DFT results

When Co3Lu (R-3m) is calculated with DFT-PBEsol, the cell parameter a is 4.846 Å and the unit-cell parameter c is 23.756 Å. Experiment gives it a = 4.955, c = 24.101 Å (PuNi3 type, X-ray diffraction).
We ran r²SCAN+D4 on KS8Sb5 (Pc) and found that its cell parameter a is 8.228 Å, its unit-cell parameter b is 19.483 Å, its unit-cell parameter c is 12.138 Å and its beta is 131.32 deg.
When Cs2Hg6S7 (P4_2nm) is calculated with AM05, the cell parameter a is 14.084 Å and the unit-cell parameter c is 4.191 Å. Measurements on Cs2Hg6S7 (P42nm) find a = 13.958, c = 4.159 Å (tetragonal).
When L21 GaMn2V is calculated with DFT-PBEsol, the cell parameter a is 5.736 Å. Experimentally, it has a = 5.905 Å (polycrystal, X-ray diffraction).
When AlO8Te2V (P2_1/c) is calculated with vdW-DF-cx, the cell parameter a is 7.802 Å, the unit-cell parameter b is 4.825 Å, the unit-cell parameter c is 17.542 Å and the beta is 113.18 deg. In the lab, AlO8Te2V (P21/c) shows a = 7.935 Å (298 K, X-ray diffraction, on the paper's own axes).
When pyrite-type As2Pt is calculated with revPBE, the cell parameter a is 6.084 Å. In experiments on it, a = 5.94 Å (sperrylite, pyrite type, X-ray diffraction).
When B3NO10Pb3 (Pnma) is calculated with vdW-DF2, the cell parameter a is 10.706 Å, the unit-cell parameter b is 8.243 Å and the unit-cell parameter c is 11.405 Å. Measurements on it find a = 10.348, b = 7.891, c = 11.212 Å (293 K, diffraction, on the paper's own axes).
We ran revTPSS on Ru2Si2U (I4/mmm) and found that its cell parameter a is 4.110 Å and its unit-cell parameter c is 9.485 Å. Measurements on Ru2Si2U (I4/mmm) find a = 4.129, c = 9.575 Å (diffraction).
We ran vdW-DF3-opt2 on chalcopyrite CuGaS2 (I-42d) and found that its cell parameter a is 5.336 Å and its unit-cell parameter c is 10.566 Å. Experiment gives it a = 5.347, c = 10.474 Å (chalcopyrite, 298 K).
When Ba3Ta2Se9 (P21/c) is calculated with r²SCAN+rVV10, the cell parameter a is 7.366 Å, the unit-cell parameter b is 12.394 Å, the unit-cell parameter c is 17.605 Å and the beta is 97.38 deg. As measured, it has a = 7.358, b = 12.374, c = 17.593 Å (monoclinic Ba3TM2Se9 type, 273 K, single-crystal XRD, on the paper's own axes).
When Ba2S4Zr (I4/mmm) is calculated with r²SCAN+D3, the cell parameter a is 4.958 Å and the unit-cell parameter c is 15.750 Å. As measured, Ba2S4Zr (I4/mmm) has a = 4.854, c = 15.911 Å (single crystal, 100 K, single-crystal X-ray diffraction).
We ran r²SCAN+D4 on orthorhombic CaCl2 (Pnnm) and found that its cell parameter a is 6.189 Å, its unit-cell parameter b is 6.467 Å and its unit-cell parameter c is 4.140 Å. As measured, it has a = 6.24, c = 4.2 Å (on the paper's own axes).
When cubic BH4Rb (F-43m) is calculated with revPBE+D3, the cell parameter a is 6.952 Å.
When BaS5Sn2 (Pccn) is calculated with optB88-vdW, the cell parameter a is 6.743 Å, the unit-cell parameter b is 10.776 Å and the unit-cell parameter c is 11.341 Å. In experiments on BaS5Sn2 (Pccn), a = 6.674, b = 10.607, c = 11.394 Å (293 K, diffraction, on the paper's own axes).
When B2 ClTl is calculated with PBE+D3 (remark: D3 may have made this false), the cell parameter a is 3.917 Å. Measurements on ClTl (Pm-3m) find a = 3.83 Å (CsCl type, 298 K).
We ran r²SCAN+D4 on BaSO4 (Pnma) and found that its cell parameter a is 8.872 Å, its unit-cell parameter b is 5.428 Å and its unit-cell parameter c is 7.147 Å. In experiments on it, a = 8.886, b = 5.455, c = 7.16 Å (single crystal, 300 K, single-crystal X-ray diffraction, on the paper's own axes).
When InKSe2 (C2/c) is calculated with revTPSS, the cell parameter a is 11.548 Å, the unit-cell parameter b is 11.562 Å, the unit-cell parameter c is 15.846 Å and the beta is 100.43 deg.
When pyrite-type NiSe2 (Pa-3) is calculated with DFT-PBEsol, the cell parameter a is 5.828 Å. As measured, it has a = 5.96 Å (powder).
When rhombohedral Sb2Te3 is calculated with revPBE (remark: it relaxed far from the starting structure), the cell parameter a is 4.355 Å and the unit-cell parameter c is 42.019 Å. Experimentally, it has a = 4.264, c = 30.458 Å (trigonal, quintuple-layer structure).
When GaPd2 (Pnma) is calculated with optB88-vdW, the cell parameter a is 5.627 Å, the unit-cell parameter b is 4.081 Å and the unit-cell parameter c is 7.873 Å. When it is measured, a = 5.493, b = 4.064, c = 7.814 Å (diffraction, on the paper's own axes).
We ran LAK on cubic NTa and found that its cell parameter a is 4.426 Å. In experiments on it, a = 4.336 Å (δ, NaCl type, 298 K).
When pyrite-type SiP2 (Pa-3) is calculated with AM05, the cell parameter a is 5.680 Å. As measured, it has a = 5.681 Å (diffraction).
When InNaO2 (R-3m) is calculated with PBE+D3, the cell parameter a is 3.256 Å and the unit-cell parameter c is 16.343 Å. In experiments on InNaO2 (R-3m), a = 3.235 Å (rhombohedral delafossite, hexagonal setting).
When K4Nb2S11 (Pca21) is calculated with LAK, the cell parameter a is 13.281 Å, the unit-cell parameter b is 7.440 Å and the unit-cell parameter c is 18.147 Å. In experiments on it, a = 13.107, b = 7.471, c = 17.966 Å (293 K, diffraction, on the paper's own axes).
When olivine S4Tm2Zn is calculated with r²SCAN+D4, the cell parameter a is 13.261 Å, the unit-cell parameter b is 7.723 Å and the unit-cell parameter c is 6.240 Å. Experiment gives it a = 13.308, b = 7.769, c = 6.285 Å (diffraction, on the paper's own axes).
We ran DFT-HSE06 on chalcopyrite AgFeSe2 (I-42d) and found that its cell parameter a is 5.967 Å and its unit-cell parameter c is 11.073 Å.
When orthorhombic GaLaO3 is calculated with r²SCAN+D4, the cell parameter a is 5.485 Å, the unit-cell parameter b is 7.760 Å and the unit-cell parameter c is 5.511 Å. When it is measured, a = 3.875 Å (perovskite, on the paper's own axes).
When NiSbTi (F-43m) is calculated with DFT-HSE06, the cell parameter a is 5.930 Å. Measurements on NiSbTi (F-43m) find a = 5.878 Å (diffraction).
When orthorhombic Br3CsPb (Pnma) is calculated with DFT-PBE, the cell parameter a is 8.528 Å, the unit-cell parameter b is 11.889 Å and the unit-cell parameter c is 8.269 Å. In the lab, it shows a = 8.255, b = 11.759, c = 8.207 Å (diffraction, on the paper's own axes).
When rock-salt BaTe (Fm-3m) is calculated with vdW-DF3-opt2, the cell parameter a is 6.982 Å. When it is measured, a = 7 Å (cF8).
We ran r²SCAN+rVV10 on Cs (Im-3m) and found that its cell parameter a is 6.164 Å. Measurements on Cs (Im-3m) find a = 6.045 Å (bcc, probably low temperature).
When olivine-type GeMg2Se4 is calculated with optB86b-vdW, the cell parameter a is 13.495 Å, the unit-cell parameter b is 7.849 Å and the unit-cell parameter c is 6.356 Å.